DFT results

| Crystal | Space group | System | Functional | Remark | Result | lab value |
|---|---|---|---|---|---|---|
| Ni3Pt4 (1 0 0) | Immm | - | r²SCAN | - | surface energy 2.2 J/m2 | - |
| SrLaAlO4 | I4mm | nonmagnetic calculation | r²SCAN | - | density 5.94 g/cm³; cohesive energy 6.40 eV/atom | SrLaAlO4 (tetragonal, I4/mmm): density 5.93 g/cm³ |
| Fe4N | Cmce | - | GGA-PBEsol | - | shear modulus 75 GPa; Young's modulus 200 GPa | Fe4N (Pm-3m): Young's modulus 159 GPa (powder, nanoindentation) |
| CaMgCo2Cu2 | Imm2 | double counting: fixed, bands: pbesol, kelvin: 600 | PBEsol+DMFT at 600 K with a fixed double counting | - | magnetic ions' share of the states at the poorer edge of the gap by DMFT, taken as 0 if there is no gap or a wide band sets it 0.00 % | - |
| Cu6ZnO4 | I222 | - | r²SCAN+U+rVV10 | - | volume 12 Å³/atom | - |
| CoPtAl | Cmcm | - | r²SCAN | - | volume 14 Å³/atom | - |
| ErMn2Ge2 | I4/mmm | - | r²SCAN | 4f moments left out | largest atomic moment 3.48 μB; magnetisation 0.00 T; size of the spin polarisation at Fermi level 0.00 %; lead of parallel spins over the best other order -50 meV per magnetic atom | ordered moment 6.81 μB (polycrystal, for Er, 1.8 K, neutron powder diffraction) |
| CoFe3In3SnO12 | Cmc2_1 | - | r²SCAN+U | - | bulk modulus 176 GPa | - |